Simulation summary

When CoAgAl<sub>2</sub> (space group P3m1, trigonal) is calculated with EAM (force field) (remark: doubtful: it relaxed to a cell whose proportions differ from the given one's by over 8%), the c<sub>44</sub> is 29.80 GPa.
When L12 LaTl<sub>3</sub> (space group Pm-3m, cubic) is calculated with DFT-PBEsol, the c<sub>44</sub> is 26.19 GPa, the Poisson's ratio ν<sub>H</sub> in the Hill approximation is 0.307, the aggregate compressional wave velocity V<sub>P</sub> is 2.665 km/s, the speed of sound (shear waves, polycrystal) is 1.406 km/s and the Debye temperature Θ<sub>D</sub> from the average sound velocity is 154.3 K.
We ran PET-OMAD-S (machine-learned potential) on Zr<sub>2</sub>In<sub>3</sub>Al<sub>3</sub> (space group P-4m2, tetragonal) and found that its c<sub>44</sub> is 48.41 GPa.
We ran PET-MAD-S 1.6 (machine-learned potential) on ScInN<sub>2</sub> (space group R-3m, rhombohedral) and found that its c<sub>44</sub> is 90.07 GPa.
When Al<sub>2</sub>TeSe (space group R3m, rhombohedral) is calculated with PET-OMat-S+D3(BJ) (machine-learned potential), the c<sub>44</sub> is 8.13 GPa.
We ran r²SCAN+D3(BJ) on purple plague (AuAl2) (space group Fm-3m) and found that its c<sub>44</sub> is 58.62 GPa, its Poisson's ratio ν<sub>H</sub> in the Hill approximation is 0.334, its aggregate compressional wave velocity V<sub>P</sub> is 4.878 km/s, its speed of sound (shear waves, polycrystal) is 2.434 km/s and its Debye temperature Θ<sub>D</sub> from the average sound velocity is 311.4 K. As measured, it has a Debye temperature of 192 K (from 197Au recoil-free fraction, Mössbauer recoil-free fraction).
When Zr<sub>4</sub>VN<sub>5</sub> (space group R-3m, rhombohedral) is calculated with PET-OMat-S (machine-learned potential), the c<sub>44</sub> is 159.8 GPa, the Poisson's ratio ν<sub>H</sub> in the Hill approximation is 0.272, the aggregate compressional wave velocity V<sub>P</sub> is 7.633 km/s, the speed of sound (shear waves, polycrystal) is 4.275 km/s and the Debye temperature Θ<sub>D</sub> from the average sound velocity is 627.6 K.
We ran PET-MAD-S 1.6 (machine-learned potential) on AuIn2Sn2Sb (space group R3m) and found that its c<sub>44</sub> is 13.58 GPa, its Poisson's ratio ν<sub>H</sub> in the Hill approximation is 0.377, its aggregate compressional wave velocity V<sub>P</sub> is 2.974 km/s, its speed of sound (shear waves, polycrystal) is 1.324 km/s and its Debye temperature Θ<sub>D</sub> from the average sound velocity is 147.4 K.
When face-centered cubic palladium is calculated with AM05, the c<sub>44</sub> is 76.74 GPa. When Pd (Fm-3m) is measured, the C44 is 71.6 GPa (single crystal, 298 K).
When La<sub>2</sub>ScFeO<sub>6</sub> (space group P-6m2, hexagonal) is calculated with SevenNet-0 (machine-learned potential) (remark: not the ground state), the c<sub>44</sub> is 70.71 GPa, the Poisson's ratio ν<sub>H</sub> in the Hill approximation is 0.355, the aggregate compressional wave velocity V<sub>P</sub> is 6.115 km/s, the speed of sound (shear waves, polycrystal) is 2.901 km/s and the Debye temperature Θ<sub>D</sub> from the average sound velocity is 394.3 K.
We ran MACE-MPA-0 (machine-learned potential) on aluminum tantalate (AlTaO<sub>4</sub>) (space group I4<sub>1</sub>/amd, tetragonal) and found that its c<sub>44</sub> is 40.90 GPa, its Poisson's ratio ν<sub>H</sub> in the Hill approximation is 0.363, its aggregate compressional wave velocity V<sub>P</sub> is 6.943 km/s, its speed of sound (shear waves, polycrystal) is 3.216 km/s and its Debye temperature Θ<sub>D</sub> from the average sound velocity is 485.5 K.
We ran PET-MAD-S 1.6 (machine-learned potential) on Na<sub>2</sub>AlBC<sub>2</sub> (space group P-6m2, hexagonal) and found that its c<sub>44</sub> is 33.57 GPa.
When rock-salt ZnTe (space group Fm-3m) is calculated with DFT (LDA), the c<sub>44</sub> is 18.60 GPa, the Poisson's ratio ν<sub>H</sub> in the Hill approximation is 0.328, the aggregate compressional wave velocity V<sub>P</sub> is 3.858 km/s, the speed of sound (shear waves, polycrystal) is 1.953 km/s and the Debye temperature Θ<sub>D</sub> from the average sound velocity is 230.8 K. Experiment gives ZnTe (F-43m) a Poisson's ratio of 0.3, a longitudinal speed of sound of 3.8 km/s (298 K) and a Debye temperature of 223 K.
When D023 titanium trialuminide is calculated with EAM (force field), the c<sub>44</sub> is 28.03 GPa, the Poisson's ratio ν<sub>H</sub> in the Hill approximation is 0.307, the aggregate compressional wave velocity V<sub>P</sub> is 5.028 km/s, the speed of sound (shear waves, polycrystal) is 2.655 km/s and the Debye temperature Θ<sub>D</sub> from the average sound velocity is 343.6 K.
We ran PET-OMAD-S (machine-learned potential) on SnPbSSe (space group R3m, rhombohedral) and found that its c<sub>44</sub> is 44.40 GPa, its Poisson's ratio ν<sub>H</sub> in the Hill approximation is 0.298, its aggregate compressional wave velocity V<sub>P</sub> is 3.491 km/s, its speed of sound (shear waves, polycrystal) is 1.874 km/s and its Debye temperature Θ<sub>D</sub> from the average sound velocity is 210.3 K.
When Ru<sub>3</sub>Co<sub>3</sub>Ni (space group R3m, rhombohedral) is calculated with MACE-MPA-0 (machine-learned potential), the c<sub>44</sub> is 112.5 GPa, the Poisson's ratio ν<sub>H</sub> in the Hill approximation is 0.261, the aggregate compressional wave velocity V<sub>P</sub> is 6.285 km/s, the speed of sound (shear waves, polycrystal) is 3.572 km/s and the Debye temperature Θ<sub>D</sub> from the average sound velocity is 509.3 K.
When SiSn (space group R-3m) is calculated with GFN1-xTB (tight binding), the c<sub>44</sub> is 12.66 GPa, the Poisson's ratio ν<sub>H</sub> in the Hill approximation is 0.364, the empirical-model Hv is 2.385 GPa, the aggregate compressional wave velocity V<sub>P</sub> is 4.001 km/s, the speed of sound (shear waves, polycrystal) is 1.852 km/s and the Debye temperature Θ<sub>D</sub> from the average sound velocity is 208.4 K.
When Ge<sub>5</sub>SiN<sub>8</sub> (space group R-3m, rhombohedral) is calculated with MACE-MPA-0 (machine-learned potential), the c<sub>44</sub> is 144.2 GPa.
We ran MACE-MPA-0 (machine-learned potential) on InSc<sub>2</sub>AlN<sub>4</sub> (space group P-4m2, tetragonal) and found that its c<sub>44</sub> is 56.69 GPa, its Poisson's ratio ν<sub>H</sub> in the Hill approximation is 0.348, its aggregate compressional wave velocity V<sub>P</sub> is 6.790 km/s, its speed of sound (shear waves, polycrystal) is 3.279 km/s and its Debye temperature Θ<sub>D</sub> from the average sound velocity is 457.5 K.
When Mn<sub>4</sub>GaAlC<sub>2</sub> (space group P-6m2, hexagonal) is calculated with MACE-MPA-0 (machine-learned potential), the c<sub>44</sub> is 78.20 GPa, the Poisson's ratio ν<sub>H</sub> in the Hill approximation is 0.223, the aggregate compressional wave velocity V<sub>P</sub> is 6.024 km/s, the speed of sound (shear waves, polycrystal) is 3.596 km/s and the Debye temperature Θ<sub>D</sub> from the average sound velocity is 534.2 K.
When wurtzite InN (space group P63mc) is calculated with DFT-PBEsol (remark: doubtful), the c<sub>44</sub> is 46.04 GPa, the Poisson's ratio ν<sub>H</sub> in the Hill approximation is 0.330, the empirical-model Hv is 7.809 GPa, the aggregate compressional wave velocity V<sub>P</sub> is 5.437 km/s, the speed of sound (shear waves, polycrystal) is 2.737 km/s and the Debye temperature Θ<sub>D</sub> from the average sound velocity is 366.6 K. In experiments on it, the Vickers hardness is 11.2 GPa and the Debye temperature is 660 K (wurtzite, calorimetric, calorimetry). In experiments on InN (P63mc), the C44 is 55 GPa (film, grazing-incidence inelastic x-ray scattering).
When Ba<sub>2</sub>TiSnO<sub>6</sub> (space group P4/mmm, tetragonal) is calculated with rigid-ion Morse (force field), the c<sub>44</sub> is 111.9 GPa, the Poisson's ratio ν<sub>H</sub> in the Hill approximation is 0.257, the aggregate compressional wave velocity V<sub>P</sub> is 6.493 km/s, the speed of sound (shear waves, polycrystal) is 3.714 km/s and the Debye temperature Θ<sub>D</sub> from the average sound velocity is 516.7 K.
When thallium indium diselenide (TlInSe<sub>2</sub>) (space group I4/mcm, tetragonal) is calculated with PET-OMat-S (machine-learned potential), the c<sub>44</sub> is 6.06 GPa, the Poisson's ratio ν<sub>H</sub> in the Hill approximation is 0.320, the aggregate compressional wave velocity V<sub>P</sub> is 2.261 km/s, the speed of sound (shear waves, polycrystal) is 1.164 km/s and the Debye temperature Θ<sub>D</sub> from the average sound velocity is 125.1 K. Experiment gives TlInSe2 (I4/mcm) a C44 of 11.88 GPa (single crystal, ultrasonic pulse-echo overlap).
We ran PBE+D3(BJ) on AlB<sub>5</sub>As<sub>6</sub> (space group P-6m2, hexagonal) (remark: doubtful) and found that its c<sub>44</sub> is 9.37 GPa and its Poisson's ratio ν<sub>H</sub> in the Hill approximation is 0.240.